Calculated properties

Calculations on ordered LuIn0.5Ga0.5Se3 in P-6m2, #187 (P = 1.5 GPa) with DFT (PBEsol) yield a volume strain εV of -2.229 %.
Calculations on dhcp Al with DFT (LDA) (remark: doubtful) yield a ⟨vF⟩ of 12.89 10⁵ m/s.
With DFT (PBEsol), we obtain for Bi2O2Se in I4/mmm, #139 (uniaxial strain ε = -4.5% along [001]) a lattice constant a of 3.914 Å, a c-axis lattice parameter of 11.60 Å, a volumetric mass density of 9.885 g/cc, a mean distance to the closest neighbouring atom of 2.494 Å, a distance from oxygen to the closest atom in its first coordination shell of 2.308 Å and a first-shell O bond distance (max.) of 2.308 Å. When unstrained Bi2O2Se (tetragonal layered, I4/mmm) is measured, a = 3.88, c = 12.16 Å.
Calculations on LiRbS in P6_3/mmc, #194 (same cell size and shape as KLiS) with DFT (r2SCAN) yield a Hill shear modulus of 24.48 GPa, a VRH-averaged elastic modulus E of 61.63 GPa, a C11 of 75.54 GPa, a C12 of 23.32 GPa and a C13 of 31.78 GPa.